1. wurtzite CdTe: r²SCAN Voigt–Reuss–Hill shear modulus 13.66 GPa, VRH Young's modulus 36.80 GPa, single-crystal elastic constant C11 59.49 GPa, single-crystal elastic constant C12 32.89 GPa, single-crystal elastic constant C13 27.07 GPa [observed: CdTe (F-43m): shear modulus = 14.2 GPa; CdTe (zincblende, F-43m): Young's modulus = 37 GPa]
2. As (Pm-3m): PBE bulk modulus B_0 80 GPa [observed: As (R-3m): bulk modulus = 63.1 GPa (298 K)]
3. trigonal ordered In₀.₅Sc₀.₅N (P3m1): r2SCAN+rVV10 volume 14.9 Å³/atom
4. AsF5 (I4/m), +1.6% biaxial strain in the (001) plane: PBE+D3 (remark: doubtful: it relaxed to a cell whose proportions differ from the given one's by over 8%) volume 12.7 Å³/atom [observed: unstrained AsF5 (P63/mmc): volume = 15.42 Å³/atom (diffraction)]
5. InGa3Al2As6 (P3m1), +1% biaxial strain in the (11-20) plane: HSE06@PBE calculated band gap E_g 0.89 eV
6. tetragonal ordered In₀.₆Ga₀.₄P (I4̄m2), under uniaxial strain of -2.4% in the [100] direction: PET-MAD-S 1.6 (machine-learned potential) volume 23.1 Å³/atom
7. monoclinic O₄SiTi (C2), +0.5% isotropic strain within the (100) plane: rigid-ion Morse (force field) strain energy per atom 0.067 meV/atom, mean in-plane stress σ_∥ (positive = tensile) 0.115 GPa
8. orthorhombic Br₂F₂Ti (Cmmm), -1% isotropic strain within the (010) plane: PET-OMAD-S+D3(BJ) (machine-learned potential) volume 22.8 Å³/atom
9. BrIn₂Sb, freestanding sheet, cell parameters taken from In₂SbCl: vdW-DF-C09 (remark: doubtful) ionization energy 4.08 eV
10. In2GaAlSb4 (Cm): PBEsol volume 31.6 Å³/atom
11. Si-I: MACE-MPA-0 (machine-learned potential) volume 20.4 Å³/atom [observed: volume = 20.02 Å³/atom (diffraction)]
12. 6H-SZn (P6₃mc), relaxed from P63mc polymorph 2: PBE formation enthalpy -0.80 eV/atom [observed: SZn (sphalerite, F-43m): formation enthalpy = -206 kJ/mol (298 K)]